compound  symmetry  case  method  remark  highest Γ-point phonon frequency [cm⁻¹]  expt.
titanium molybdenum nitride TiMoN2  P6_3/mmc, No. 194  -  PET-OMAD-S (machine-learned potential)  without LO-TO splitting  589  -
zinc tin nitride  R3m, No. 160  -  PBE  without LO-TO splitting  602  -
aluminum oxychloride  Pmmn, No. 59  -2% uniaxial strain along [100]  r²SCAN+rVV10  without LO-TO splitting  820  -
antiperovskite Ca3SbN  -  +2% uniaxial strain along [110], other dimensions held  PET-OMat-S (machine-learned potential)  without LO-TO splitting  312  -
tetragonal lead titanate  P4mm, No. 99  +0.8% biaxial strain in the (001) plane  PBE  doubtful: it relaxed to a cell whose proportions differ from the given one's by over 8%; without LO-TO splitting  757  unstrained PbTiO3 (tetragonal perovskite, P4mm): highest zone-centre phonon 626.8 cm⁻¹ (ceramic, 300 K, unpolarised Raman)
HgIn intermetallic  R-3m, No. 166  -  PET-OMAD-S (machine-learned potential)  without LO-TO splitting  134  -
CdSiNSb  P3m1, No. 156  -  r²SCAN  without LO-TO splitting  882  -
ordered Ge0.5Si0.5O2  P2_12_12, No. 18  -1.2% biaxial strain in the (100) plane  PBEsol  without LO-TO splitting  858  -